Crystal	Symmetry	Case	Theory	Remark	Result	measured
C4HN5	No. 14	uniaxially strained by +0.5% along [100]	GW (G0W0 from PBEsol)	-	calculated band gap 6.6 eV	-
CaCu2O3	No. 59	uniaxially strained by +1.5% along [100]	HISS	-	density of states within about 0.4 eV of the Fermi level 0.192 states/eV per atom; energy relative to the unstrained cell 1.390 meV/atom; uniaxial stress, positive in tension 2.544 GPa	-
Si4Ge3Sn	No. 25	(010)-plane biaxial strain: +4.5%	DFT (LDA)	-	volume 24 Å³/atom	-
Hg2Cd5S4Se3	No. 160	-	DFT-HSE06	-	calculated smallest direct gap 0.883 eV	-
C4H3N3	No. 7	external pressure of 6 GPa	HSE06+D3(BJ)	-	volume 8 Å³/atom	C4H3N3 (Pc) at ambient pressure: volume 10.74 Å³/atom (158 K, diffraction)
CrAu2Ni	I-4m2	-3.6% uniaxial strain along [110]	DFT-PBEsol	-	lattice constant a 3.761 Å; lattice constant c 8.047 Å; density 14.74 g/cm³; mean distance to the nearest neighbour 2.607 Å; shortest distance from Au to its first shell of neighbours 2.607 Å; longest distance from Au to its first shell of neighbours 2.754 Å	-
LiHgPS4	No. 82	-	DFT-PBEsol	-	hole mass (harmonic mean over directions) 0.929 m_e	-
BaSr2CaTe4	No. 10	-	DFT-HSE06	doubtful	mean electron mass 0.34 m_e	-
V2NbCo3	P4/mmm	-	DFT-PBEsol	-	transverse speed of sound in a polycrystal 2.909 km/s; elastic Debye temperature 423.0 K	-
Ca6W2N6O	No. 148	-	DFT (LDA)	-	calculated band gap 1.2 eV	-
Bi6TeO12	No. 148	-	DFT (LDA)	-	mean electron mass 0.94 m_e	-
C10H12As2O4	No. 2	-	HSE06+D3(BJ)	-	calculated smallest direct gap 4.989 eV	-
In2B4PSb5	No. 156	-	DFT-r2SCAN	-	density of states within about 0.4 eV of the Fermi level 0.280 states/eV per atom	-
CuInBr4	No. 12	(100)-plane biaxial strain: -1.2%	PET-MAD-S 1.6+D3(BJ) (machine-learned potential)	-	energy relative to the unstrained cell 1.801 meV/atom; mean in-plane stress, positive in tension -0.921 GPa	-
Nb2WReSe8	Pmm2	-	rVV10	-	density of states within about 0.4 eV of the Fermi level 0.528 states/eV per atom; spin polarisation near the Fermi level 1.55 %; largest spin moment on one atom 0.130 μB	-
TiBiO3	No. 221	-	DFT-r2SCAN	-	volume 12 Å³/atom	-
K2PdTe2	No. 36	-	MACE-MPA-0 (machine-learned potential)	without LO-TO splitting	top optical phonon 182 cm-1	-
Sc2NiIn8	P4/mmm	-	DFT-PBEsol	-	lowest optical phonon at the zone centre (negative if imaginary) 51.51 cm⁻¹	-
Ru3Co2	I4/mmm	+1.2% uniaxial strain along [001]	HSEsol	-	density of states within about 0.2 eV of the Fermi level 0.629 states/eV per atom; spin polarisation near the Fermi level -12.08 %; largest spin moment on one atom 2.149 μB	-
VMnFeGa	No. 216	uniaxially strained by +1.2% along [111]	DFT-r2SCAN	doubtful	uniaxial stress, positive in tension 2.776 GPa	-
HfTiZr2O2	No. 1	external pressure of 6 GPa	DFT-r2SCAN	-	lattice constant a 5.949 Å; lattice constant b 5.951 Å; lattice constant c 6.298 Å; density 8.437 g/cm³; mean distance to the nearest neighbour 2.215 Å; shortest distance from Zr to its first shell of neighbours 2.234 Å	-
Hg3Zn4Te7	No. 160	R3m-ordered, unlike-pair fraction 43%	Stillinger-Weber (force field)	-	elastic constant C44 14.24 GPa; Poisson's ratio (Hill average) 0.339; longitudinal speed of sound in a polycrystal 3.248 km/s; transverse speed of sound in a polycrystal 1.604 km/s; elastic Debye temperature 171.6 K	-
CrBiTe2	R-3m	-	optPBE-vdW	-	net moment 0.0 μB/atom	-
Ag2HgSnSTe3	No. 8	(010)-plane biaxial strain: -0.8%	DFT-r2SCAN	-	longest distance from S to its first shell of neighbours 2.759 Å; strain normal to the (010) plane 0.732 %	-